Simulation summary

Calculations on Cu5Hg2Al [I4/mmm] with MACE-MPA-0 (machine-learned potential) yield a ΔE_f of 0.0 eV/atom.
With r2SCAN meta-GGA, we obtain for IrPd3Ge4 [Pm] a N(E) within ~0.2 eV of E_F of 0.246 states/eV per atom.
Calculations on tetragonal Zr₃Ca₄O₁₀ [I4/mmm] with MACE-MPA-0 (machine-learned potential) (remark: without LO-TO splitting) yield an ω_max(Γ) of 793 cm⁻¹.
With r2SCAN meta-GGA, we obtain for cubic PtRuMoNb [F4̄3m] (at the lattice parameters of NbMoRuNi) a N(E) within ~0.2 eV of E_F of 0.953 states/eV per atom and an avg. Fermi velocity v_F of 3.764 10⁵ m/s.
Experimentally, Cr2Sr3O8 (R-3m) has a volume of 13.89 Å³/atom (diffraction). With DFT (PBEsol), we obtain for rhombohedral Cr₂Sr₃O₈ [R3̄m] an atomic volume of 14 Å³/atom.
Calculations on trigonal In₃Sc₂BN₆ [P3m1] with r2SCAN meta-GGA yield a crystallographic density D_x of 6.584 g/cc, a mean NN distance of 2.205 Å, a unit-cell edge length a of 3.161 Å, a cell length c of 15.43 Å and a B-site bond length averaged over the 6 nearest neighbours of 2.055 Å.
With SevenNet-l3i5 (machine-learned potential), we obtain for monoclinic Ti₂NbTe₆ [C2/m] (remark: doubtful: it includes the strain energy of another functional's geometry) a ΔE_f of -0.6 eV/atom.
Calculations on TaPt4Ni4 [I4/mmm] with HSE06 hybrid DFT yield a magnetic moment of 0.5 μ_B/atom.
With r2SCAN meta-GGA, we obtain for tetragonal Ni₁₂Pt₃Fe [P4/mmm] a magnetic moment of 0.8 μ_B/atom.
With vdW-DF-C09, we obtain for LiZnCl3 [Cmc21] a calculated bandgap energy of 4.6 eV.
Calculations on Ga2SeSTe [Cc] (+1.5% shear strain between [010] and [001]) with HSE06 hybrid DFT (remark: doubtful) yield an electron effective mass of 0.39 m_e.
Calculations on monoclinic Ni₃Pd₃Fe₂ [Pm] (-0.75% isotropic strain within the (001) plane) with LAK yield a magnetic moment of 1.2 μ_B/atom.
With r²SCAN+D3(BJ), we obtain for orthorhombic ScHOSe [Cmc2₁] an atomic volume of 17 Å³/atom.
Calculations on Rb2CaCl2Br2 [I4/mmm] with r2SCAN meta-GGA yield an incompressibility of 19 GPa.
Calculations on monoclinic Au₂AgK₂FrP₂ [C2/m] with HSE06 hybrid DFT yield a ΔE_f of -0.5 eV/atom.
Calculations on rhombohedral Zn₂Be₂MgS₅ [R3m] (ordered R3m structure with 40% unlike-atom pairs) with DFT (PBEsol) yield an E_rel (reference: R3m ordering, 20% unlike pairs) of -2.638 meV per atom.
With BEEF-vdW, we obtain for cubic InPdCoHf [F4̄3m] (remark: doubtful) a magnetic moment of 0.2 μ_B/atom.
With DFT (PBEsol), we obtain for orthorhombic CoRh₂Sr₂ [Immm] an atomic volume of 21 Å³/atom.
With DFT (PBEsol), we obtain for tetragonal ZnZrMg [P4/nmm] (sheared by +3% between the [100] and [001] axes) a calculated bandgap energy of 0.0 eV.
With r2SCAN meta-GGA, we obtain for orthorhombic AgUCsSe₃ [Cmcm] a largest single-site spin moment (m_max) of 2.107 μB.
With vdW-DF2, we obtain for orthorhombic Ir₃Mn₂Cr [Amm2] (at the lattice parameters of CrIr₃Ru₂) (remark: doubtful) a N(E) within ~0.2 eV of E_F of 1.146 states/eV per atom, a near-E_F spin polarization of 1.16 % and a largest single-site spin moment (m_max) of 1.356 μB.
Calculations on La2Cu4P3 [I-4m2] with MACE-MPA-0 (machine-learned potential) yield a modulus of rigidity (Hill average) of 40.72 GPa, an E_Hill of 106.4 GPa, a C11 of 159.2 GPa, a C12 of 66.07 GPa, a C13 of 51.44 GPa and a C33 of 170.9 GPa.
With r²SCAN+rVV10, we obtain for Ta2Ni3PdAu2 [I212121] (remark: doubtful: it includes the strain energy of another functional's geometry) a ΔE_f of -0.2 eV/atom.
Calculations on hexagonal NiRh₃ [P6₃/mmc] with PET-OMat-S (machine-learned potential) yield an atomic volume of 13 Å³/atom.
As measured, unstrained Cu3AsS4 (luzonite, I-42m) has a = 5.289, c = 10.44 Å and a density of 4.4 g/cm³ (specific gravity of mineral). With r2SCAN meta-GGA, we obtain for Cu3AsS4 [I-42m] (-2.4% biaxial strain in the (100) plane) a cell length c of 10.22 Å, a crystallographic density D_x of 4.607 g/cc, a mean NN distance of 2.252 Å, a minimum first-shell distance around S of 2.244 Å, a longest center-to-vertex distance in the S coordination polyhedron of 2.290 Å and a strain perpendicular to the (100) plane of 2.922 %.
With DFT (PBEsol), we obtain for orthorhombic Al₃CuAg [Imm2] a N(E) within ~0.2 eV of E_F of 0.343 states/eV per atom.
With TM, we obtain for orthorhombic Ga₄PAsSb₂ [Amm2] (remark: doubtful: the cell isn't fully relaxed) a strong-absorption onset (α = 10 μm⁻¹) of 1.701 eV, an optical reflectivity at a wavelength of 589 nm of 40.81 %, an index of refraction at 589 nm of 4.307, a k at 589 nm of 0.971, an index of refraction at 193 nm of 0.932 and a k at 193 nm of 2.530.
Calculations on hexagonal VAgS₂ [P6₃/mmc] with DFT (PBEsol) yield an atomic volume of 16 Å³/atom.
Calculations on monoclinic Cu₂SiSe₃ [Cc] (+0.75% isotropic strain within the (010) plane) with MACE-MPA-0+D3(BJ) (machine-learned potential) yield a ΔE vs. the undeformed cell of 0.768 meV per atom and an average of the two in-plane principal stresses (tension taken as positive) of 0.807 GPa.
Experimentally, SnPtU (F-43m) has a volume of 24.14 Å³/atom (diffraction). Calculations on half-Heusler SnPtU with r2SCAN meta-GGA yield an atomic volume of 25 Å³/atom.
Calculations on t-HfO₂ (sheared by +4.5% between the [001] and [110] axes) with PET-OMat-S+D3(BJ) (machine-learned potential) yield a ΔE vs. the undeformed cell of 1.921 meV per atom and a tangential stress of 1.199 GPa.
With HSE06 hybrid DFT, we obtain for Sc4PTeSeS [P2/m] a calculated bandgap energy of 0.0 eV.